When BiFeO3 (R3c) is measured, the volume is 12.48 Å³/atom (diffraction). When BiFeO3 (R3m, No. 160) is calculated with PET-OMat-S (machine-learned potential), the cell volume per atom is 14 A^3/atom.
When BaLaFe2O6 (Fm-3m, No. 225) (spin-polarized, FM) is calculated with LAK, the D(E) averaged from about 0.2 eV below to about 0.2 eV above EF is 0.181 states/eV per atom, the near-EF spin polarization is 8.66 % and the largest local magnetic moment (spin contribution) is 3.795 μ_B.